Simulation summary

Formula, Space group, Functional, Calculated widest DOS gap near the Fermi level EF [eV], Calculated energy separation between the highest filled and lowest empty states [eV], experiment
GaInN2, "P3m1, No. 156", HSE06+D3(BJ), 1.353, 1.353, "In0.5Ga0.5N (alloy, wurtzite, P63mc): band gap 1.75 eV (film, 295 K, optical absorption)"